Eu$_{6}$Pd$_{6}$P$_{17}$ (I$\bar{4}$3m, no. 217) by PBE+U → lattice parameter along the a axis 10.52 Å
Bi$_{2}$RuFeO$_{6}$ (C2/m, no. 12), at a pressure of 3 GPa by r2SCAN → lattice parameter along the a axis 5.852 Å, b lattice parameter 5.406 Å, length of lattice vector c 7.857 Å, ρ 8.965 g/cm³, mean nearest-neighbour distance 2.021 Å, shortest bond length from Fe to its first coordination sphere 1.960 Å
WO$_{3}$ (Pm$\bar{3}$m, no. 221) by PBEsol → lattice parameter along the a axis 3.801 Å, ρ 7.009 g/cm³, mean nearest-neighbour distance 1.901 Å, shortest bond length from O to its first coordination sphere 1.901 Å, longest O–neighbour distance in the first coordination sphere 1.901 Å; vs measured: a = 3.772 Å (powder); WO3 (P21/c): density 7.16 g/cm³ (specific gravity)
MnTe (P6$_{3}$/mmc, no. 194), +0.5% (11$\bar{2}$0) biaxial strain by PBEsol → lattice parameter along the a axis 4.000 Å, ρ 7.006 g/cm³, mean nearest-neighbour distance 2.785 Å, shortest bond length from Te to its first coordination sphere 2.785 Å, longest Te–neighbour distance in the first coordination sphere 2.792 Å, strain along the (11$\bar{2}$0) plane normal -0.332 %; vs measured: unstrained MnTe (NiAs type, P63/mmc): a = 4.12, c = 6.7 Å (composition may deviate from nominal); unstrained MnTe (α, NiAs type, P63/mmc): density 6.08 g/cm³ (293 K, X-ray unit cell volume)
Pb2SiGe3 (P3m1), +2% biaxial strain in the (0001) plane by PBE → lattice parameter along the a axis 4.419 Å, length of lattice vector c 10.68 Å, ρ 6.073 g/cm³, mean nearest-neighbour distance 2.645 Å, shortest bond length from Pb to its first coordination sphere 2.729 Å, longest Pb–neighbour distance in the first coordination sphere 2.765 Å
Li$_{2}$NbOsO$_{6}$ (R3, no. 146) by PBE → lattice parameter along the a axis 5.168 Å, length of lattice vector c 13.72 Å, ρ 6.168 g/cm³, mean nearest-neighbour distance 1.973 Å, shortest bond length from Nb to its first coordination sphere 1.969 Å, longest Nb–neighbour distance in the first coordination sphere 2.020 Å
CrB (Cmcm, no. 63), +1.6% (001) biaxial strain by PBEsol → lattice parameter along the a axis 2.939 Å, b lattice parameter 7.898 Å, length of lattice vector c 2.868 Å, ρ 6.266 g/cm³, mean nearest-neighbour distance 1.957 Å, shortest bond length from Cr to its first coordination sphere 2.147 Å; vs measured: CrB (Cmcm): a = 2.978, b = 7.87, c = 2.935 Å (on the paper's own axes); unstrained CrB (orthorhombic, Cmcm): density 6.17 g/cm³
AlInGa2Sb4 (P-4m2) by PBE → lattice parameter along the a axis 4.474 Å, length of lattice vector c 12.66 Å, ρ 5.035 g/cm³, mean nearest-neighbour distance 2.723 Å, shortest bond length from Al to its first coordination sphere 2.712 Å, longest Al–neighbour distance in the first coordination sphere 2.712 Å
Y$_{3}$Si$_{6}$N$_{11}$ (P4bm, no. 100), +0.5% (001) biaxial strain by PBEsol → lattice parameter along the a axis 9.939 Å, length of lattice vector c 4.839 Å, ρ 4.095 g/cm³, mean nearest-neighbour distance 1.815 Å, shortest bond length from Si to its first coordination sphere 1.683 Å, longest Si–neighbour distance in the first coordination sphere 1.755 Å
Heusler MnNi$_{2}$Al by PBEsol → lattice parameter along the a axis 5.711 Å, ρ 7.105 g/cm³, mean nearest-neighbour distance 2.473 Å, shortest bond length from Al to its first coordination sphere 2.473 Å, longest Al–neighbour distance in the first coordination sphere 2.473 Å; vs measured: a = 5.818 Å (powder, X-ray diffraction)
Pd2Ni2AuIn5 (Pm), -1% biaxial strain in the (001) plane by PBEsol → lattice parameter along the a axis 5.327 Å, b lattice parameter 4.348 Å, length of lattice vector c 7.807 Å, ρ 10.11 g/cm³, mean nearest-neighbour distance 2.639 Å, shortest bond length from Ni to its first coordination sphere 2.599 Å
HfZr$_{2}$TiO$_{8}$ (C222, no. 21), [100] axis strained uniaxially by -2% by r2SCAN → lattice parameter along the a axis 5.463 Å, b lattice parameter 10.48 Å, length of lattice vector c 5.638 Å, ρ 5.522 g/cm³, mean nearest-neighbour distance 2.007 Å, shortest bond length from Hf to its first coordination sphere 2.064 Å
BaSr$_{2}$Ti$_{3}$O$_{9}$ (P4/mmm, no. 123), +1.6% (001) biaxial strain by r2SCAN → lattice parameter along the a axis 4.005 Å, length of lattice vector c 11.71 Å, ρ 5.307 g/cm³, mean nearest-neighbour distance 2.133 Å, shortest bond length from O to its first coordination sphere 1.925 Å, longest O–neighbour distance in the first coordination sphere 2.003 Å
W$_{2}$Si$_{3}$C$_{5}$ (I$\bar{4}$m2, no. 119), -3% (001) biaxial strain by r2SCAN → lattice parameter along the a axis 3.053 Å, length of lattice vector c 23.70 Å, ρ 7.700 g/cm³, mean nearest-neighbour distance 1.904 Å, shortest bond length from W to its first coordination sphere 1.977 Å, longest W–neighbour distance in the first coordination sphere 2.068 Å
Sc$_{3}$Fe$_{4}$Ge$_{2}$Si$_{2}$ (Immm, no. 71) by PBE → lattice parameter along the a axis 3.902 Å, b lattice parameter 6.646 Å, length of lattice vector c 12.79 Å
SiGeO$_{4}$ (I4$_{1}$md, no. 109) by PBEsol → lattice parameter along the a axis 6.099 Å, length of lattice vector c 5.568 Å, ρ 5.283 g/cm³, mean nearest-neighbour distance 1.788 Å, shortest bond length from Ge to its first coordination sphere 1.869 Å, longest Ge–neighbour distance in the first coordination sphere 1.882 Å